First-principles data

When BeTe (F4̄3m) (-1% uniaxial strain parallel to [111]) is calculated with GW (G0W0 from PBEsol), the computed band gap is 2.60 eV. In the lab, unstrained BeTe (zincblende, F-43m) shows a band gap of 2.7 eV.
When famatinite Cu₃SbS₄ (I4̄2m) is calculated with revPBE, the computed band gap is 0.00 eV. Experiment gives it a band gap of 0.74 eV (famatinite, 298 K).
We ran PBEsol on LiI (Fm3̄m) and found that its computed band gap is 4.31 eV. When LiI (Fm-3m) is measured, the band gap is 6.1 eV (rock salt, mostly low-temperature values).
When CaCu₅ (P6/mmm) (lattice fixed to that of SrCu₅) is calculated with LDA, the computed band gap is 0.00 eV.
We ran GW (G0W0 from PBE) on B1 AgCl and found that its computed band gap is 2.14 eV. As measured, it has a band gap of 3.25 eV (rock salt, indirect).
When ScGaAl₂N₄ (P4̄2m) (+3.6% (001) biaxial strain) is calculated with HSE06, the computed band gap is 4.12 eV.
When antifluorite K₂Te (+2% [001] uniaxial strain, lateral dimensions fixed) is calculated with HSE06@PBE, the computed band gap is 2.79 eV.
When GaAl₂N₃ (P3m1) (-3% (0001) biaxial strain, out-of-plane dimension fixed) is calculated with GW (G0W0 from PBE), the computed band gap is 4.09 eV. When GaAl2N3 (alloy, P63mc) is measured, the band gap is 4.87 eV (film, optical transmittance and reflectance).